First-principles data

In5N3Sb2 in R-3m, on the lattice of In5N3As2
functional: HISS
calculated band gap: 0.0 eV

RhCu$_{2}$Ga in P4/mmm, +2% uniaxial deformation along [110]
functional: HSE06 hybrid DFT
calculated band gap: 0.0 eV

SnTe in P3m1
functional: HSE06 hybrid DFT
calculated band gap: 0.0 eV
experimental value: SnTe (Fm-3m): band gap = 0.2 eV

VH in Cccm, constrained to the TaH lattice
functional: vdW-DF3-opt2
calculated band gap: 0.0 eV

Sr2Cd4AlInSi2 in C2
functional: HSE06 hybrid DFT
calculated band gap: 0.0 eV

ZnTiN2 in P3m1
functional: HSE06 hybrid DFT
calculated band gap: 2.1 eV

InSeS in P2$_{1}$/c
functional: HSE06 hybrid DFT
calculated band gap: 2.1 eV

Rb2K2HgP2 in R-3m
functional: HSE06 hybrid DFT
calculated band gap: 1.5 eV

ordered InP$_{0.5}$Sb$_{0.5}$ in I-42d
functional: HSE06 hybrid DFT
calculated band gap: 0.7 eV

RbY$_{2}$InS$_{4}$ in P-6m2, +2% equibiaxial strain in (11-20), other strain components zero
functional: DD-RSH-CAM
calculated band gap: 2.8 eV

ordered Ge$_{0.25}$Si$_{0.75}$ in Cm
functional: HISS
calculated band gap: 1.3 eV

ordered Al$_{0.5}$Ga$_{0.5}$N in P-4m2, 4/4 superlattice
functional: GW (G0W0@HSE06)
calculated band gap: 4.4 eV

chalcopyrite MgGeP$_{2}$
functional: HISS+SOC
calculated band gap: 2.4 eV
experimental value: MgGeP2 (sphalerite, F-43m): band gap = 2.0 eV

Cr2MoVN4 in P3m1, +2.4% biaxial strain in the (0001) plane, other dimensions held
functional: HSE06 hybrid DFT
calculated band gap: 0.0 eV

LiAlC$_{2}$O$_{6}$ in R-3
functional: mBJ
calculated band gap: 7.1 eV

SrRuP in P4/nmm, -2.4% biaxial strain in the (001) plane
functional: TM
calculated band gap: 0.0 eV

MgP$_{2}$O$_{6}$ in C2/m
functional: HSE06 hybrid DFT
calculated band gap: 7.2 eV

MoZr$_{2}$C$_{3}$ in P3m1
functional: HSE06 hybrid DFT
calculated band gap: 0.0 eV

Hf$_{2}$TiRu$_{3}$Fe$_{3}$Sn$_{3}$ in Imm2, constrained to the Hf$_{2}$TiRu$_{3}$Fe$_{3}$Ge$_{3}$ lattice
functional: HSE06 hybrid DFT
calculated band gap: 1.2 eV

BeCdO$_{2}$ in I-42d, external pressure of 4.5 GPa
functional: TPSSh
calculated band gap: 2.4 eV

HP1-SiS2 in P21/c
functional: HSE06+D3
calculated band gap: 4.3 eV

Ti4Ru3Cu in Pmmm
functional: HSE06 hybrid DFT
calculated band gap: 0.0 eV

Al$_{2}$NP in P3m1
functional: DFT (PBEsol)
calculated band gap: 0.0 eV

wurtzite BeS in P6$_{3}$mc, (11-20) in-plane biaxial strain of -0.75%
functional: HSE06 hybrid DFT
calculated band gap: 4.6 eV
experimental value: unstrained BeS (F-43m): band gap = 5.5 eV